Simulation summary

[HSE06] InCrS3 (space group R3c, #161): calculated VBM–CBM gap = 1.63 eV
[r2SCAN] tetragonal scheelite BiVO4: clamped-ion dielectric permittivity ε(∞) = 6.46, lowest optical phonon frequency at Γ = 55 cm^-1, max. Gamma-point phonon frequency (incl. LO/TO splitting) = 887 cm^-1, mean polar phonon frequency = 81 cm^-1
[HSE06] Mg2AsI (space group R-3m): calculated minimum direct band gap = 1.95 eV
[rev-vdW-DF2] (AsBr3)(BrCl)3 (space group R3, #146): volume per atom = 31.7 Å³ per atom
[r2SCAN+rVV10] Sr2Ge2SeS3 (space group P2_1, #4): D_calc = 4.25 g/cm^3, E_coh = 4.39 eV per atom
[PBEsol, for the best-conducting or the mean polarisation] Zn8BN (space group P3m1, #156), wavelength: 532, thickness: 10: lowest plasmon excitation energy (polarization-averaged or polarized along the best-conducting direction) = 1.37 eV
[r2SCAN] ErNb3C4 (space group R-3m) (remark: 4f moments left out): magnetic moment per atom = 0.00 μ_B/atom
[r2SCAN] TbSb (space group Fm-3m, #225): D_calc = 7.77 g/cm^3, electronic DOS g(EF) = 0.113 per eV per atom
[HSE06] CsRbCu2O2 (space group Amm2, #38): calculated VBM–CBM gap = 2.23 eV
[r2SCAN] RbLiBr2 (space group Cmcm): D_calc = 3.31 g/cm^3, E_compound − E_competing phases = -1 meV per atom, E_coh = 3.12 eV per atom
[r2SCAN] Li2O2 (space group P-62m, #189): magnetic moment per atom = 0.00 μ_B/atom
[r2SCAN] Li2Ca3AgSb3 (space group Amm2, #38): D_calc = 4.50 g/cm^3, E_compound − E_competing phases = -3 meV per atom, E_coh = 3.23 eV per atom
[Boltzmann equation in PET-MAD, on a structure that the potential relaxed and DFT didn't] Rb4Al3Ge3O12Br (space group P-43n), temperature: 300: isotropic average of the lattice thermal conductivity κl at 300 K from MLP-based BTE calculations = 1.15 W m⁻¹ K⁻¹, lattice thermal conductivity along the most conductive direction at 300 K from the Boltzmann transport equation with a machine-learned potential = 1.15 W m⁻¹ K⁻¹, lattice contribution to the thermal conductivity at 300 K, minimized over direction (Boltzmann equation, ML interatomic potential) = 1.15 W m⁻¹ K⁻¹, ratio of maximum to minimum directional lattice thermal conductivity at 300 K from the Boltzmann transport equation with a machine learning interatomic potential = 1.00, average lattice thermal conductivity without isotope scattering at 300 K from the Boltzmann transport equation with a machine-learned interatomic potential = 1.15 W m⁻¹ K⁻¹, MLIP-BTE average phonon linewidth normalized by frequency at 300 K = 5.4 %
[r2SCAN+rVV10] OsSe2 (space group Pnnm, #58): formation enthalpy = -0.27 eV per atom; vs experiment: OsSe2 (cubic, Pa-3): formation enthalpy = -120.1 kJ/mol (298 K)
[r2SCAN] La(CN2)F (space group Cmcm, #63): volume per atom = 13.3 Å³ per atom
[r2SCAN] BeCN2 (space group I-4m2, #119): electronic contribution to the dielectric constant from r2SCAN = 3.52
[r2SCAN] SrTiCl6 (space group P1, #1): formation enthalpy = -2.18 eV per atom
[DD-r2SCANH with spin-orbit coupling] YMg2ZnN3 (space group P6_3/mmc, #194): DD-r2SCANH minimum direct gap minus fundamental gap = 0.00 eV
[r2SCAN+rVV10] CaGa2Cl6 (space group R-3, #148): formation enthalpy = -1.78 eV per atom
[HSE06+D3] In2Se3 (space group R3m, #160): calculated minimum direct band gap = 1.63 eV, D_calc = 5.94 g/cm^3, E_compound − E_competing phases = -32 meV per atom; vs experiment: band gap = 1.25 eV (alpha (3R), rhombohedral layered, 300 K, scanning tunnelling spectroscopy); In2Se3 (hexagonal): density = 5.8 g/cm³ (298 K)
[PBEsol] LaCu2Al3 (space group P6/mmm, #191): resistivity of a square wire of width 8 nm at 300 K = 33.5 micro-ohm cm
[r2SCAN] K2MoO3Se (space group C2/m, #12): clamped-ion dielectric permittivity ε(∞) = 3.16
[r2SCAN] CaZr2Se4 (space group P2/m, #10): magnetic moment per atom = 0.00 μ_B/atom
[HSE06, of the electrons alone, at long wavelengths] CsTl2BiF6 (space group Pmmm, #47): refractive index anisotropy (Δn) = 0.051, refractive index = 1.729